With rev-vdW-DF2, we obtain for SnGeSSe (space group Pmc2_1, orthorhombic) a V/N of 24.0 A^3/atom. Calculations on Ca2Nb3Co8Ni6 (space group R-3m, rhombohedral) with GGA-PBE yield a V/N of 14.2 A^3/atom. Calculations on TaS2 (tantalum disulfide) (space group Pnnm, orthorhombic) with revPBE yield a V/N of 20.3 A^3/atom. When TaS2 (Fmm2) is measured, the volume is 35.06 Å³/atom (diffraction). Calculations on Rb2ZnCoCl6 (space group P-3m1, trigonal) with r²SCAN yield a V/N of 25.4 A^3/atom.